Simulation summary

Compound	Space group	Case	Theory	Remark	Result	measured
zincblende zinc(II) oxide	-	-0.8% isotropic strain within the (110) plane	r2SCAN0	-	theoretical smallest direct gap 3.381 eV	unstrained ZnO (zinc blende, F-43m): band gap 3.27 eV
tetragonal TlInTe2	I4/mcm	at 3 GPa	r²SCAN	-	lowest Γ-point phonon frequency excluding acoustic modes (imaginary reported as negative) 29.96 cm-1; mean κ_lat (T = 300 K) 0.939 W/(m·K); in-plane (⊥ c) lattice thermal conductivity at 300 K 0.649 W/(m·K); c-axis component of the lattice thermal conductivity tensor at 300 K 1.519 W/(m·K); average κ_L at 300 K (isotopically pure) 0.943 W/(m·K)	TlInTe2 (I4/mcm) at ambient pressure: thermal conductivity 0.5 W/(m K) (295 K); TlInTe2 (TlSe type, I4/mcm) at ambient pressure: thermal conductivity 0.5 W/(m K)
Ag3Na3Sb2	R-3m	-	MACE-MPA-0 (machine-learned potential)	-	formation enthalpy -0.28 eV per atom	-
Ba2SrZnS4	P2/m	-	GGA-PBEsol	-	volume per atom 26.4 Å3/atom	-
Na2AsPS4	P1	-	B1WC	-	theoretical band gap E_g 2.51 eV	-
Sr2AuIn3	Cm	-	GGA-PBEsol	-	volume per atom 27.2 Å3/atom	-
Ti2N	R-3m	on the lattice of Mo2N	HISS	without LO-TO splitting	highest Γ-point phonon frequency 687 cm-1	-
WCuAl4	P4/mmm	-	r²SCAN	-	volume per atom 17.0 Å3/atom	-
Tl2MgCaBrCl5	P1	P = 4 GPa	PET-MAD-S 1.6 (machine-learned potential)	-	volume per atom 24.9 Å3/atom	-
In4AlGaP2As4	Cm	+0.75% biaxial strain in the (001) plane	LMBJ	-	theoretical smallest direct gap 0.921 eV	-
In3NAs2	P3m1	ε_biax = +2% in the (10-10) plane, all other strains zero	r²SCAN	-	theoretical band gap E_g 0.00 eV	-
V2Nb2C3	R3m	-	GGA-PBEsol	-	density of states within about 0.2 eV of the Fermi energy 0.589 states/eV per atom	-
Y2NiZnSi2	Pmm2	-	PET-OMat-S (machine-learned potential)	-	formation enthalpy -0.74 eV per atom	-
FeCo3Pd2	P2/m	-	GGA-PBEsol	-	density of states within about 0.2 eV of the Fermi energy 1.040 states/eV per atom; near-E_F spin polarization -71.02 %; Voigt–Reuss–Hill shear modulus 73.83 GPa; aggregate Young's modulus Y (VRH) 198.4 GPa; largest single-site spin moment (m_max) 2.718 Bohr magnetons; ν_H 0.343	-
Ru3WTi4	P4/mmm	-	r²SCAN	-	volume per atom 14.8 Å3/atom	-
SnZrC2	P3m1	-	DD-RSH-CAM	-	theoretical smallest direct gap 2.287 eV	-